WMo$_{2}$VS$_{8}$ (space group Imm2, orthorhombic), strained +2.25% in shear between [001] and [010] / PBE / density of electronic states g(E) within roughly 0.4 eV on either side of the Fermi level 0.230 states/eV per atom
SrIn$_{2}$SbP (space group P6$_{3}$mc, hexagonal), [0001] axis strained by +1.5%, remaining dimensions unchanged / PBE / calculated bandgap energy 0.22 eV
InAlSb2 (space group P-4m2) / revPBE+D3(BJ) / VRH shear modulus G 24.73 GPa / isotropic Young's modulus in the Voigt–Reuss–Hill (VRH) scheme 63.73 GPa / second-order elastic constant C$_{11}$ 89.13 GPa / second-order elastic constant C$_{12}$ 22.84 GPa / second-order elastic constant C$_{13}$ 39.03 GPa
KLaNbRuO6 (space group F-43m), -3% uniaxial strain along [111] / r2SCAN (remark: doubtful) / net magnetization 0.10 Bohr magnetons per atom
TlNbS$_{3}$ (space group Pnma, orthorhombic) / HSE06@PBE / calculated bandgap energy 1.25 eV
PbTiO3 (space group Amm2) / PBE / mean atomic volume 13.1 Å³/atom; vs lab value: PbTiO3 (P4mm): volume = 12.63 Å³/atom (diffraction)
Co2NiSi6 (space group Immm), at 8 GPa / GFN1-xTB (tight binding) / mean atomic volume 13.3 Å³/atom
BaSr$_{2}$Zr$_{3}$O$_{9}$ (space group P$\bar{3}$m1, trigonal) / rigid-ion Morse (force field) / bulk modulus 181 GPa